[DFT-PBE] GeS2 (P-3m1): V/N = 23.9 Å³ per atom; vs measured: GeS2 (I-42d): volume 22.88 Å³/atom (diffraction)
[DFT (r2SCAN)] LiLa2RuO6 (P42/n): V/N = 12.1 Å³ per atom; vs measured: LiLa2RuO6 (P21/c): volume 12.20 Å³/atom (diffraction)
[DFT (r2SCAN)] GdPS (No. 62): V/N = 20.2 Å³ per atom
[DFT (r2SCAN)] KCaSb (No. 62), ISPIN = 1: V/N = 36.1 Å³ per atom
[HSEsol] Ti3Te2S2Cl4 (No. 10): V/N = 25.0 Å³ per atom
[r²SCAN+rVV10] RbNi3O6 (C2/m): V/N = 13.6 Å³ per atom
[DFT (r2SCAN)] Cu2GaBS4 (I-4): V/N = 16.2 Å³ per atom
[DFT (r2SCAN)] rhombohedral perovskite cesium germanium iodide: V/N = 44.6 Å³ per atom; vs measured: volume 42.79 Å³/atom (293 K, diffraction)
[r²SCAN+rVV10] NiV2Br6 (No. 10): V/N = 23.7 Å³ per atom
[DFT-PBE] BaFe2O4 (Ama2): V/N = 16.2 Å³ per atom; vs measured: BaFe2O4 (Cmc21): volume 15.47 Å³/atom (diffraction)
[r²SCAN+U] CoRhCl6 (No. 146): V/N = 23.0 Å³ per atom
[r²SCAN+rVV10] KNaPdO2 (No. 44): V/N = 14.5 Å³ per atom
[DFT (r2SCAN)] NaTmYb2O4 (Cmmm): V/N = 13.4 Å³ per atom
[DFT-PBE] MnFe3Co4 (Im-3m): V/N = 11.6 Å³ per atom
[r²SCAN+rVV10] CoO(OH) (Pnma): V/N = 7.1 Å³ per atom; vs measured: CoO(OH) (P63/mmc): volume 7.77 Å³/atom (diffraction)
[r²SCAN+D4] LiAlSi2O6 (No. 122): V/N = 12.0 Å³ per atom; vs measured: LiAlSi2O6 (C2/c): volume 9.73 Å³/atom (297 K, diffraction)
[DFT (r2SCAN)] GdMgPd (P-62m): V/N = 22.0 Å³ per atom; vs measured: volume 21.88 Å³/atom (diffraction)
[DFT (r2SCAN)] CeZrAs4 (No. 31): V/N = 21.1 Å³ per atom
[DFT (r2SCAN)] Th2RuHgPb2 (P63mc): V/N = 27.8 Å³ per atom
[DFT-PBE] full-Heusler Pd2MnGe: V/N = 15.1 Å³ per atom
[r²SCAN+rVV10] cesium hexachlorocerate(IV) (No. 164): V/N = 31.7 Å³ per atom; vs measured: volume 32.48 Å³/atom (diffraction)
[DFT-PBE] Lu2Mo3Si4 (No. 14): V/N = 16.4 Å³ per atom
[DFT (r2SCAN)] Zn2Ni3ScO8 (No. 166): V/N = 10.2 Å³ per atom
[DFT (r2SCAN)] LaI3 (Pmmn): V/N = 46.5 Å³ per atom